Simulation summary

We ran HSE06 on calcium hydride iodide (CaHI) (P4/nmm) and found that its calculated Eg (direct) is 4.69 eV. We ran r²SCAN on CoRh2Pt2 (I4/mmm) and found that its cell volume per atom is 14 Å^3/atom. When Li2InGaTe4 (I-4) is calculated with r²SCAN, the volumetric mass density is 4.64 g/cm3, the energy relative to competing phases is 1 meV atom⁻¹ and the cohesive energy of the solid is 2.95 eV/atom. We ran r²SCAN on Be3B2O6 (C2) and found that its enthalpy of formation is -2.7 eV/atom. Experiment gives Be3B2O6 (phase not stated) a formation enthalpy of -3104 kJ/mol (single crystal, 298 K, reaction calorimetry). When CsCl-type ZrCu is calculated with r²SCAN, the volumetric mass density is 7.40 g/cm3, the energy relative to competing phases is 46 meV atom⁻¹, the cohesive energy of the solid is 4.91 eV/atom and the electronic DOS g(EF) is 0.52 per eV per atom. Measurements on ZrCu (amorphous) find a density of 7.404 g/cm³. We ran r2SCAN+U on MnSb2O6 (P-31m) and found that its magnetic moment per atom is 0.0 μB per atom. Measurements on it find a saturation moment per atom of 0.5444 μB (powder, in a saturating field, 2.4 K, pulsed-field magnetisation up to 25 T). When Li4MgOsO6 (C2) is calculated with r²SCAN, the enthalpy of formation is -2.0 eV/atom. We ran PBE on RbInO2 (I-42d) and found that its volumetric mass density is 4.77 g/cm3, its energy relative to competing phases is -26 meV atom⁻¹ and its cohesive energy of the solid is 3.81 eV/atom.